Simulation summary

[PET-OMAD-S (machine-learned potential)] YZr3N4 (space group P63/mmc) (remark: without LO-TO splitting): highest Γ-point phonon frequency = 534 1/cm
[MACE-MPA-0 (machine-learned potential)] TiCr2Pt9 (space group P4/mmm): Hill shear modulus = 103.2 GPa, modulus of elasticity (Hill average) = 271.1 GPa, c11 = 352.9 GPa, c12 = 188.1 GPa, c13 = 187.3 GPa, c33 = 343.8 GPa
[OFR2] V2CrFe (space group Fm-3m), on the lattice of V2MoFe: net magnetization = 0.0 μB per atom
[AM05] RbK4CuBi2 (space group R-3m) (remark: doubtful: the gap is so narrow that the bands may be inverted): electron effective mass m* = 0.12 mₑ
[HSE06] rhombohedral LaAlO3 (space group R-3c), +1% biaxial strain in the (10-10) plane: lattice parameter c = 13.19 Å, crystallographic density D_x = 6.488 g/cc, mean nearest-neighbor separation = 2.020 Å, shortest O–neighbor distance in the first coordination shell = 1.900 Å, maximum distance from O to its first-shell neighbors = 1.915 Å, strain perpendicular to the (10-10) plane = -0.867 % [expt.: unstrained LaAlO3 (rhombohedral perovskite, R-3c): a = 5.366, c = 13.109 Å (single crystal, 300 K, hexagonal setting, single-crystal XRD), density 6.51 g/cm³]
[PBEsol+DMFT] C14H16Cu2N8S4 (space group P-1), at 1.5 GPa: largest local d moment surviving at long times in the paramagnet = 0.100 μB, largest equal-time local magnetic moment of any d shell = 0.429 μB
[r²SCAN] cesium hexabromotungstate(IV) (Cs2WBr6) (space group Fm-3m): calculated E_gap = 0.0 eV
[r²SCAN] TiAlO3 (space group Pnma), ε_[010] = +3%, uniaxial: maximum distance from Ti to its first-shell neighbors = 2.247 Å, avg. transverse strain ε_T = -0.796 %
[HSE06+D3] C8H10 (space group P21/c), at 3 gigapascals (remark: doubtful): hole conductivity effective mass (directional harmonic mean) = 3.289 mₑ
[r²SCAN] URuGa (space group P-62m): average DOS within approximately ±0.2 eV of the Fermi level = 1.031 states/eV per atom, spin polarization near E_F = 29.40 %, largest atomic spin magnetic moment = 1.963 μB
[PBEsol] Fe2PtB2 (space group P4/mbm), in the Fe2NiB2 lattice: net magnetization = 0.5 μB per atom
[r²SCAN] V3Al2C2N3 (space group R3m), (10-10) in-plane biaxial strain of -3%, no out-of-plane cell relaxation: mean nearest-neighbor separation = 1.986 Å, shortest C–neighbor distance in the first coordination shell = 1.980 Å, maximum distance from C to its first-shell neighbors = 2.047 Å
[LDA] CsAgS3 (space group C2/c): calculated smallest valence-to-conduction band gap at the same k-point = 1.670 eV
[r²SCAN] Ag2TcFCl5 (space group I4mm): crystallographic density D_x = 4.018 g/cc, mean nearest-neighbor separation = 2.310 Å, cell parameter a = 7.501 Å, lattice parameter c = 7.490 Å, mean bond length between the Ag site and its 12 nearest neighbours = 3.502 Å
[r²SCAN] Ti3VO8 (space group C222), (100) plane strained biaxially by -2.25%: net magnetization = 0.1 μB per atom
[PBEsol] ordered MgSe0.8Te0.2 (space group I4/m) (remark: doubtful): electron effective mass m* = 0.27 mₑ
[PBEsol] Cu2ZnTiS2Se2 (space group Fmm2): atomic volume = 20 Å3/atom
[HSE06] LaAu2Li2 (space group I4/mmm), (001) plane strained biaxially by -1.6%: calculated E_gap = 0.0 eV
[DD-r2SCANH] CaPb3Ge2O8 (space group C2), ε_[010] = -0.5%, uniaxial: calculated E_gap = 4.8 eV
[PBEsol] AgFeSnSe4 (space group Imma), (001) plane strained biaxially by -1%: average DOS within approximately ±0.4 eV of the Fermi level = 0.631 states/eV per atom, spin polarization near E_F = -45.44 %, largest atomic spin magnetic moment = 0.828 μB, strain energy = 1.086 meV per atom, average in-plane stress (tensile positive) = -0.744 GPa
[r²SCAN] La2ZnSb4 (space group P-4m2), in the Y2ZnSb4 lattice: average DOS within approximately ±0.2 eV of the Fermi level = 0.305 states/eV per atom
[r2SCAN+D3(BJ)] PtTa2S4Se2 (space group C2/m), at 6 gigapascals: calculated E_gap = 0.0 eV
[r²SCAN] Ti3NbAl8 (space group Cm), ε_[010] = -1%, uniaxial: average DOS within approximately ±0.4 eV of the Fermi level = 0.406 states/eV per atom, strain energy = 0.952 meV per atom, axial stress under uniaxial loading (tensile positive) = -1.767 GPa
[PBEsol] TaAu2 (space group Immm): atomic volume = 17 Å3/atom
[r2SCAN+D4] Al5Sb3Se3 (space group Pmm2), +1.6% uniaxial strain along [010]: calculated smallest valence-to-conduction band gap at the same k-point = 1.171 eV
[SevenNet-l3i5 (machine-learned potential)] LaAg3AuSi2 (space group Amm2): lowest zone-center optical phonon frequency (negative if imaginary) = 57.08 1/cm
[BEEF-vdW] TiPd2Cu4 (space group C2/m): average DOS within approximately ±0.2 eV of the Fermi level = 0.438 states/eV per atom
[DD-r2SCANH] AuP3O8 (space group C2/m): lowest photon energy hν with α ≥ 10 μm⁻¹ = 8.877 eV, reflectivity at 589 nm = 5.136 %, RI at 589 nm = 1.586, k at 589 nm = 0.000, RI at 193 nm = 1.706, k at 193 nm = 0.000
[r²SCAN] NiAsO2 (space group P1), ferromagnetic order: largest atomic spin magnetic moment = 1.617 μB
[rVV10] GeH3Br (space group Cmc21): heat of formation = -0.2 eV per atom
[PET-OMat-S (machine-learned potential)] CoNi5 (space group Cmmm) (remark: without LO-TO splitting): highest Γ-point phonon frequency = 283 1/cm
[vdW-DF-C09] CaIr2In2 (space group I4/mmm), ε_[001] = +2%, uniaxial: atomic volume = 22 Å3/atom